First-principles data

Compound & Space group & Case & Theory & Remark & Result & lab value \\
\hline
PbCdI4 & P2/m & two-dimensional (2D) nanosheet, 1-layer slab & HSE06 & - & E_vac − E_CBM 3.50 eV & - \\
CoFe & Pm-3m & - & LDA & - & density of states within about 0.2 eV of the Fermi energy 0.893 states/eV per atom; spin polarization near EF -69.62 %; largest single-site spin moment (m_max) 2.526 Bohr magnetons & ordered moment = 2.9 μB (for Fe, ordered alloy, neutron diffraction and magnetometer) \\
TiTaNb2N4 & P3m1 & - & PBEsol & - & density of states within about 0.4 eV of the Fermi energy 0.299 states/eV per atom & - \\
Ga2O3 & - & (100) film, about 12 Å thick, with Al for the outermost Ga & PBEsol & - & calculated direct band gap 2.551 eV & - \\
ZrTiGe2Si2 & C2 & - & PBEsol & - & formation energy -0.58 eV per atom & - \\
Al2AsP & P-4m2 & neutral Al-on-As antisite, 32 atoms per supercell & PBE & doubtful: the moment doesn't fit the electron count, so bands are partly filled on this k-mesh & calculated energy of the lowest unoccupied state relative to the highest occupied state 0.000 eV & - \\
Sr4MgZnB4O12 & C2/m & - & PBE & - & density 4.326 g/cc; average nearest-neighbour interatomic distance 1.675 Å; a-axis lattice constant 11.39 Å; lattice constant b 5.179 Å; lattice parameter c 9.185 Å; angle between the a and c axes of the conventional cell 106.9 ° & - \\
Sc2AlN3 (001) & Immm & 9.2 Å thick & LDA & - & IP 3.65 eV & - \\
bcc indium metal (111) & - & 14.3 Å thick & PBE & - & E_vac − EF 3.95 eV & In (I4/mmm): work function = 4.12 eV \\
tetragonal molybdenum digermanide (001) & - & 8.2 Å thick & PBE & - & calculated band gap 0.00 eV & bulk MoGe2 (phase not stated): band gap = 0 eV (metallic, no gap) \\
calcium subnitride (11-20) & R-3m & 3.6 Å thick & r2SCAN+D4 & doubtful: it includes the strain energy of another functional's geometry & surface energy 0.72 J/m2 & - \\
PbGe (110) & F-43m & 11.4 Å thick & LDA & - & E_vac − EF 4.43 eV & - \\
Mg2TiGeO6 & R3 & - & r2SCANh & doubtful: it includes the strain energy of another functional's geometry & E_mix (ref. MgTiO3 and MgGeO3, both R-3) 25.71 meV/atom & - \\
Ge4BiSb3Te10 & Pm & - & revPBE & doubtful: it includes the strain energy of another functional's geometry & formation energy -0.09 eV per atom & - \\
CoTi (110) & Pm-3m & 12.5 Å thick & RPBE & doubtful & E_vac − EF 3.60 eV & - \\
InSbSe3 & R3m & two-dimensional (2D) nanosheet, 2-layer stack & r2SCAN+D4 & - & calculated band gap 0.58 eV & bulk InSbSe3 (α, orthorhombic): band gap = 1.1 eV \\
SiGeO4 & P1 & - & rVV10 & doubtful: it includes the strain energy of another functional's geometry & E_mix (ref. SiO2 and GeO2, both P1) 13.81 meV/atom & - \\
SiSn (100) & Imm2 & 8.4-Å-thick slab passivated with hydrogen & HSE06 & - & calculated direct band gap 1.728 eV & - \\
TiTa2NbO8 & Imm2 & (010) surface, 6.9 Å film & r2SCAN & - & E_vac − EF 3.74 eV & - \\
fluorite-type CoSi2 & Fm-3m & Ge substituting for Si, 1 in 16 & PBE & - & density of states within about 0.4 eV of the Fermi energy 0.368 states/eV per atom & - \\
WCr2Si6 (001) & C222 & 12.8 Å thick & PBE & doubtful: it includes the strain energy of another functional's geometry & surface energy 1.83 J/m2 & - \\
Sn3GeO8 & Immm & N replacing O (site 3 of 3), 1/16 substitution & r2SCAN+D3(BJ) & doubtful: it includes the strain energy of another functional's geometry & substitution energy 4.42 eV & - \\
CoNiGeSi3 (11-20) & R3m & 5.8 Å thick & LDA & - & density of states within about 0.2 eV of the Fermi energy 0.650 states/eV per atom & - \\
V5S4 (110) & I4/m & 18.8 Å thick & PET-OMat-S (machine-learned potential) & - & surface energy 0.74 J/m2 & - \\
InGaS3 & Cm & - & PBE & - & volume 22.1 Å^3/atom & - \\
ZrSn2S4Se2 & P3m1 & neutral S-on-Se antisite (next to 3 Sn), 36-atom cell, from the pure elements & PBE+D3(BJ) & - & energy of formation -0.35 eV & - \\
NaMnSb & P4/nmm & neutral Mn vacancy, 24-atom cell & PW91 & - & total magnetic moment per cell 3.003 Bohr magnetons; largest single-site spin moment (m_max) 3.955 Bohr magnetons & - \\
O3I & P-1 & sheet, 2 layers & PBE0@PBE & - & IP 9.60 eV & - \\
Cd2InGa3S8 & C2 & - & r2SCAN & - & hole conductivity effective mass (directional harmonic mean) 0.615 m0; E_mix (ref. CdIn2S4 and CdGa2S4, both Ama2) -14.19 meV/atom & - \\
trigonal elemental selenium & P3221 & substitutional Bi, 1/27 substitution & LDA & - & calculated energy of the lowest unoccupied state relative to the highest occupied state 0.000 eV & - \\
Al5PAs3Sb & Imm2 & (010) surface, 8.2 Å film & PBE & - & E_vac − E_CBM 4.21 eV & - \\
Hf2TaC3 & P-3m1 & neutral Hf vacancy, 24 atoms per supercell & PBEsol & - & density of states within about 0.4 eV of the Fermi energy 0.282 states/eV per atom & - \\